Simulation summary

[HSE06] InGa6P7 in R3m, +1% biaxial strain in the (0001) plane (remark: without LO-TO splitting): top zone-centre optical mode = 393 cm^-1
[PET-OMAD-S (machine-learned potential)] MgCu4P2 in P4_2/mnm, no. 136: shear modulus (VRH average) = 36.68 GPa, E_VRH = 99.61 GPa, elastic tensor component C11 = 174.3 GPa, elastic tensor component C12 = 88.76 GPa, elastic tensor component C13 = 92.03 GPa, elastic tensor component C33 = 157.2 GPa
[HSE06] Ti2HfRh3 in P4/mmm, no. 123, on the lattice of Ti2NbRh3: calculated energy gap = 0.00 eV
[r2SCAN] Ir2ZnAl in Fm-3m: λ_e-ph = 0.120, electron mean free path λ (300 K) = 41.08 nm
[OFR2] ζ′-Au5Sn: volume = 18.0 A^3/atom; vs experiment: volume 17.88 Å³/atom (diffraction)
[r2SCAN] In2Al2P3As in R3m, no. 160 (remark: without LO-TO splitting): top zone-centre optical mode = 443 cm^-1
[PBEsol] MgCd2ZnSe4 in Pm, no. 6: m_e* = 0.10 m₀
[r2SCAN] WMn2Si in Fm-3m, no. 225: density of states N(E) averaged over approximately E_F ± 0.2 eV = 0.326 states/eV per atom, avg. Fermi velocity v_F = 2.180 10⁵ m/s, shear modulus (VRH average) = 157.5 GPa, E_VRH = 402.2 GPa, elastic tensor component C11 = 507.9 GPa, elastic tensor component C12 = 196.9 GPa
[MS2] CsRbSe in F-43m, no. 216: formation enthalpy = -1.14 eV/atom
[PBEsol] VRh in Pm-3m (remark: doubtful: the cell is unstable against strain in DFT): elastic tensor component C11 = 157.3 GPa, elastic tensor component C12 = 267.0 GPa, elastic tensor component C44 = 97.95 GPa
[PBEsol+D3(BJ)] K4Ba4As3P in P-43m: n_e − n_o = 0.000
[PBEsol] La2AgIn3 in P3m1, no. 156 (remark: doubtful): c-axis Drude plasma frequency = 0.943 eV, ρ_0 × λ (∥ c) = 198.0 10⁻¹⁶ Ω m²
[HSE06+D3] C2H6Zn in P2_1/c, no. 14, at 1 GPa: longest Zn bond length in the first coordination shell = 1.934 Å, ΔV/V_0 = -9.338 %
[PBEsol] TlBiS2 in R-3m, no. 166: calculated lowest direct band-gap energy E_dir = 0.152 eV; vs experiment: band gap 0.4 eV
[SOGGA] BaZrN2 in I-42d, no. 122: harmonic mean of the directional hole effective masses = 0.901 m₀
[HSE06] GaAl3N3P in Amm2, at 15 GPa: calculated energy gap = 0.29 eV